## Ga1 K1 Si7 Te12 [P1]
HSE06 results
volume: 46.2 Å³ per atom

## Sb6 Sn5 [P4/nmm]
r²SCAN results
volume: 29.7 Å³ per atom

## KTh2Si6N11 [P4bm]
r²SCAN results
volume: 12.5 Å³ per atom

## Er1 Ga7 [Fm-3m]
r²SCAN results
volume: 18.6 Å³ per atom

## rock-salt CsH
r²SCAN results
volume: 32.5 Å³ per atom
measured: volume 32.40 Å³/atom (diffraction)

## rutile-type CrO<sub>2</sub>
r²SCAN results
volume: 9.4 Å³ per atom
measured: volume 9.50 Å³/atom (diffraction)

## Ca1 Pb1 S2 [I4<sub>1</sub>/amd]
r²SCAN results
volume: 25.0 Å³ per atom

## Ca3 O4 Pd1 [Cmce]
r²SCAN+rVV10 results
volume: 13.0 Å³ per atom